First-principles data

Zn2Mg2S3Te (No. 160) by r2SCAN -> average electron effective mass 0.21 mₑ
ZnAu5Ba (No. 119) by MACE-MPA-0 (machine-learned potential) -> polycrystalline shear modulus in the Voigt-Reuss-Hill approximation 14.43 GPa, E_VRH 40.89 GPa, elastic constant C11 95.46 GPa, elastic constant C12 90.93 GPa, elastic constant C13 56.30 GPa, elastic constant C33 142.2 GPa
wurtzite MgTe (P63mc), +3.6% shear strain between [1-100] and [11-20] by r2SCAN -> orientationally averaged effective hole mass (harmonic average) 0.586 mₑ, strain-induced change in total energy 1.787 meV atom⁻¹, shear stress 0.471 GPa
PbHgTe2 (C2/m), C2/m order by r2SCAN -> V/N 31.6 Å³/atom
Cr3Mo2C2 (No. 12), +1.2% uniaxial strain along [100] by HSE06 -> V/N 10.2 Å³/atom
In2AgLiSe4 (No. 82) by PBEsol -> formation energy from the elements -0.61 eV per atom
GeSb4S7 (P-3m1), +1.5% biaxial strain in the (0001) plane by GLLB-SC -> calculated VBM–CBM gap 0.81 eV
Re2HfS3Se2Te (No. 8) by rev-vdW-DF2 -> orientationally averaged effective hole mass (harmonic average) 1.569 mₑ
Ti4Zr2VNbAs4 (No. 38) by r2SCAN -> calculated VBM–CBM gap 0.00 eV
Mg4P2ClI (No. 166) by r2SCAN -> formation energy from the elements -1.07 eV per atom
Ti2Sr2Sb2OF2 (No. 139), +1.5% biaxial strain in the (001) plane by r2SCAN -> V/N 19.9 Å³/atom
Nb4Se3S5 (Cm), Cm order with 50% unlike pairs by r2SCAN (remark: doubtful: it includes the strain energy of another functional's geometry) -> energy relative to the Cm ordering with 58% unlike pairs 1.077 meV atom⁻¹
ZnCd2Mg2Te5 (No. 160) by r2SCAN -> calculated VBM–CBM gap 0.00 eV
NiPt4Fe5 (No. 123) by r2SCAN -> B_0 215 GPa
PtSbSe (No. 31) by LDA -> B_0 122 GPa
C14H16P2S6 (P-1), at 4 GPa by r²SCAN+D3(BJ) -> V/N 9.7 Å³/atom
MnRu2As (P4/mmm), spins parallel by r2SCAN -> V/N 13.6 Å³/atom
Al2NiRu4W (No. 166), +1.2% biaxial strain in the (10-10) plane by HSE06 -> V/N 13.5 Å³/atom
layered perovskite VSr2O4, -1.5% biaxial strain in the (100) plane, other dimensions held by PBEsol -> net magnetization 0.12 Bohr magnetons per atom
NaNCO (R3m), +1.2% biaxial strain in the (0001) plane by SevenNet-0 (machine-learned potential) -> V/N 15.0 Å³/atom [observed: unstrained NaNCO (R3m): volume = 13.93 Å³/atom (diffraction)]
PtPdB (No. 43) by HSE06 (remark: doubtful: it includes the strain energy of another functional's geometry) -> formation energy from the elements -0.42 eV per atom
SnAuSr2 (No. 38), on the lattice of Sr2AuAl by r2SCAN -> average DOS within approximately ±0.2 eV of the Fermi level 0.661 states/eV per atom, Fermi velocity averaged over the Fermi surface 3.860 10⁵ m/s, polycrystalline shear modulus in the Voigt-Reuss-Hill approximation 12.72 GPa, E_VRH 34.74 GPa, polycrystalline Poisson's ratio ν (Hill average) 0.365, polycrystalline longitudinal elastic wave velocity v_l 3.054 km s⁻¹
RhTiLiGe (No. 216) by PBEsol -> static ε_r 31.2
CoZr2Si3 (No. 194) by SevenNet-0 (machine-learned potential) -> lowest optical-branch frequency at the BZ center (negative for an imaginary mode) 102.2 1/cm